Computed values

CaLaRu2O6 (space group Fm-3m), on the lattice of BaLaRu2O6 by PBE -> average nearest-neighbor distance ⟨dNN⟩ 2.172 angstrom, mean distance d_avg of the 12 nearest atoms from the Ca site 2.836 angstrom
cubic perovskite O3PbTi by GW (G0W0@PBE) -> calculated bandgap 3.0 eV
MgSSe2Zn2 (space group P3m1), fixed CdZn2SSe2 cell by r2SCAN (remark: without LO-TO splitting) -> top zone-centre optical mode 325 cm⁻¹
CNb6P5 (space group P2/m) by SCAN (remark: doubtful: the average over energy may be far from the value at the Fermi level itself, and can even change the other way) -> DOS within ~0.4 eV of EF 0.542 states/eV per atom
fcc Ir (space group Fm-3m), at 20 GPa by PET-OMAD-S (machine-learned potential) -> average volume per atom 13 Å³ per atom [measured: Ir (Fm-3m) at ambient pressure: volume 14.15 Å³/atom (diffraction)]
GaN6Sc4Y (space group C2), fixed YSc4InN6 cell by PBE -> hole effective mass (harmonic mean over directions) 0.389 m_e
Sr2ZrTiO6 (space group Pmm2) by PBE -> density ρ 5.004 g cm⁻³, average nearest-neighbor distance ⟨dNN⟩ 2.087 angstrom, length of lattice vector a 4.053 angstrom, unit-cell parameter b 8.021 angstrom, lattice parameter c 4.189 angstrom, mean distance d_avg of the 4 nearest atoms from the Sr site 2.668 angstrom
Ge-IV by PET-OMAD-S (machine-learned potential) -> polycrystalline shear wave velocity 2.283 km/s, θD^el 275.3 K [measured: Ge (cubic, Fd-3m): transverse speed of sound 3.2 km/s; Ge (phase not stated): Debye temperature 373 K (calorimetric, crystalline)]
CuInO (space group Aem2) by PBEsol -> formation energy from the elements -0.4 eV per atom
AsIn5NP3 (space group Imm2) by PBE0 -> calculated lowest direct bandgap 1.099 eV
GeIn2Na2S6 (space group Cc), [100] axis strained by +2.25%, remaining dimensions unchanged by LDA -> me* 0.26 m_e
GaInO3 (space group R32) by PBE -> calculated lowest direct bandgap 1.875 eV [measured: GaInO3 (β-Ga2O3 type, C2/m): band gap 3.3 eV (approximate)]